formula	space group	case	observed	method	remark	result
orthorhombic ZnEu2BaO5	Pnma, no. 62	-	-	BLYP	-	computed energy gap 0.00 eV
huanzalaite (WMgO4)	-	-	bulk modulus 160 GPa (wolframite, powder, high-pressure x-ray diffraction)	r²SCAN, Reuss's bound at 300 K	-	bulk modulus B 141 GPa
beta-AuTi3	Pm-3n, no. 223	-	-	RPBE	-	E_f -0.35 eV per atom
hexagonal Al5Co2	P6_3/mmc, no. 194	-	volume 13.67 Å³/atom (diffraction)	r²SCAN+D4	-	average volume per atom 13.3 Å3/atom
orthorhombic Al2NiY	Cmcm, no. 63	-	-	GGA-PBE	-	average volume per atom 17.9 Å3/atom
monoclinic Al2SrO4	-	-	a = 8.444, b = 8.822, c = 5.16 Å (298 K, powder diffraction, on the paper's own axes)	r²SCAN	-	lattice constant b 8.807 Å; lattice parameter c 8.448 Å; lattice parameter β 93.51 deg
Ag5SbS4	Cmc21	on the r2SCAN structure	band gap 1.62 eV (stephanite, powder, diffuse reflectance spectroscopy)	PBE0	-	computed lowest direct bandgap 2.21 eV
Bi12SiO20	I23	on the r2SCAN structure	-	LC-ωPBE	-	computed lowest direct bandgap 8.77 eV
Cs2Hg3S4	Ibam	-	a = 6.278, b = 11.601, c = 14.431 Å (293 K, diffraction, on the paper's own axes)	HSE06	-	cell parameter a 6.392 Å; lattice constant b 11.787 Å; lattice parameter c 14.631 Å
NaAl11O17	P63/mmc	-	band gap 6.0 eV (β-alumina)	B3LYP	-	computed lowest direct bandgap 6.75 eV
palmierite-type Sr3P2O8	-	-	a = 5.388, c = 19.786 Å (palmierite)	RPBE	-	cell parameter a 5.542 Å; lattice parameter c 20.370 Å
cubic BiAgCs2Br6	-	-	-	LDA	the highest polar mode's	frequency of the q = 0 transverse optical mode 163 cm^-1